orthorhombic BaCuO2 (No. 63) | LDA | D(E) averaged from about 0.2 eV below to about 0.2 eV above E_F 0.169 states/eV per atom
cubic IrMnCoSi (No. 216) | LDA (VWN) (remark: doubtful) | D(E) averaged from about 0.2 eV below to about 0.2 eV above E_F 0.332 states/eV per atom | spin polarisation near the Fermi level 52.11 %
B1 CrN | r2SCAN+rVV10 (remark: not the ground state) | D(E) averaged from about 0.2 eV below to about 0.2 eV above E_F 0.319 states/eV per atom | mean Fermi velocity ⟨v_F⟩ 2.746 10⁵ m/s | spin polarisation near the Fermi level 73.34 % | largest on-site spin moment 2.856 μ_B; vs expt.: ordered moment 2.4 μB (for Cr, in the orthorhombic phase below the Néel point, by neutron diffraction)
orthorhombic NbW2MoC4 (No. 35) | PBE | D(E) averaged from about 0.2 eV below to about 0.2 eV above E_F 0.375 states/eV per atom
tetragonal NbMoO5 (No. 107), at 5 GPa | optB88-vdW | D(E) averaged from about 0.2 eV below to about 0.2 eV above E_F 0.279 states/eV per atom
tetragonal W2MoV3Si3 (No. 107) | MS2 | D(E) averaged from about 0.2 eV below to about 0.2 eV above E_F 0.579 states/eV per atom
CoNiAl2 (P4/mmm) | PBEsol | D(E) averaged from about 0.2 eV below to about 0.2 eV above E_F 0.496 states/eV per atom | mean Fermi velocity ⟨v_F⟩ 4.574 10⁵ m/s | spin polarisation near the Fermi level 14.97 % | largest on-site spin moment 0.495 μ_B
rock-salt InTe, at 1 GPa | PBE+SOC | D(E) averaged from about 0.2 eV below to about 0.2 eV above E_F 0.498 states/eV per atom
hexagonal IrCuAl2 (No. 186), +2.4% uniaxial strain along [1-100] | optB88-vdW | D(E) averaged from about 0.2 eV below to about 0.2 eV above E_F 0.436 states/eV per atom | E_strain 4.525 meV atom⁻¹ | uniaxial stress (tension positive) 3.844 GPa
CsO (Fm-3m), at 1 GPa | AM05 | D(E) averaged from about 0.2 eV below to about 0.2 eV above E_F 2.038 states/eV per atom | mean Fermi velocity ⟨v_F⟩ 2.537 10⁵ m/s | enthalpy relative to the Immm phase 519.0 meV atom⁻¹
hexagonal Pd2Ge (No. 194), at 6 GPa | PBE | D(E) averaged from about 0.2 eV below to about 0.2 eV above E_F 0.519 states/eV per atom
η2-AlCu, +4.5% uniaxial strain along [001], other dimensions held | PBE | D(E) averaged from about 0.2 eV below to about 0.2 eV above E_F 0.222 states/eV per atom | E_strain 15.92 meV atom⁻¹ | uniaxial stress (tension positive) 7.620 GPa